First-principles data

Calculations on In3BAl2Sb6 in Pmm2 with DFT (r2SCAN) yield a volume of 30.1 Å³/atom. Calculations on Al6CoRu5 in Cmmm with vdW-DF3-opt1 yield a volume of 13.0 Å³/atom. Calculations on V5Nb in Cmmm (-1% biaxial strain parallel to (001)) with DFT (PBEsol) yield a volume of 13.6 Å³/atom. Calculations on La4SeS3O4 in Cm with DFT (r2SCAN) yield a volume of 19.9 Å³/atom. Measurements on Sc3In (P63/mmc) find a volume of 23.13 Å³/atom (diffraction). With MACE-MPA-0 (machine-learned potential), we obtain for Sc3In in Pm-3m a volume of 23.5 Å³/atom. Calculations on CoFeCaC2 in I-4m2 with PET-OMat-S (machine-learned potential) yield a volume of 11.7 Å³/atom. Calculations on MoCuSe4 in P-1 (P-1 ordering, 67% unlike pairs) with SevenNet-l3i5 (machine-learned potential) (remark: doubtful: a label or description may not fit the structure that was computed) yield a volume of 20.2 Å³/atom. Calculations on LaCsS2 in R-3m (+1.6% biaxial strain parallel to (11-20)) with DFT (r2SCAN) yield a volume of 33.6 Å³/atom. With DFT (PBEsol), we obtain for Pr5P4S in Immm a volume of 23.6 Å³/atom. With SevenNet-l3i5 (machine-learned potential), we obtain for IGZO in Imma a volume of 12.1 Å³/atom. With DFT (r2SCAN), we obtain for Mn2Fe4PdNi5 in Pmm2 (remark: doubtful: it relaxed to a cell whose proportions differ from the given one's by over 8%) a volume of 12.0 Å³/atom. Calculations on CuFeSi in Cmcm with DFT (PBEsol) yield a volume of 11.1 Å³/atom. With DFT (PBEsol), we obtain for PtZrO4 in I4_1md a volume of 11.8 Å³/atom. Calculations on InCuNi2 in P4/mmm with DFT (r2SCAN) yield a volume of 13.0 Å³/atom. Calculations on V2NbTaPbO11 in R3m (-1% biaxial strain parallel to (0001)) with PET-MAD-S 1.6 (machine-learned potential) yield a volume of 15.1 Å³/atom. Calculations on PbAt2 in R-3m with r2SCAN+rVV10 yield a volume of 44.6 Å³/atom. Calculations on ScFeLa2Se6 in Fm-3m (at 1 gigapascals) with DFT (PBEsol) yield a volume of 22.5 Å³/atom. With DFT (PBEsol), we obtain for ZnAgGd2 in P4/mmm (+1% biaxial strain parallel to (001)) a volume of 22.9 Å³/atom. With DFT (PBEsol), we obtain for Zr3ZnP in Cmcm a volume of 19.2 Å³/atom. Calculations on InIr2Nb2 in P4/mbm with DFT (r2SCAN) yield a volume of 17.5 Å³/atom. Calculations on LiRhSi2 in P4/nmm with DFT (r2SCAN) yield a volume of 14.5 Å³/atom. Calculations on ordered Ge1.5Si1.5C in Pm (+0.5% biaxial strain parallel to (001)) with GFN1-xTB (tight binding) yield a volume of 18.1 Å³/atom. With vdW-DF3-opt2, we obtain for AlAu6La2 in P-3m1 a volume of 21.5 Å³/atom. Calculations on MoSrF6 in C2/m with DFT (PBEsol) yield a volume of 14.3 Å³/atom.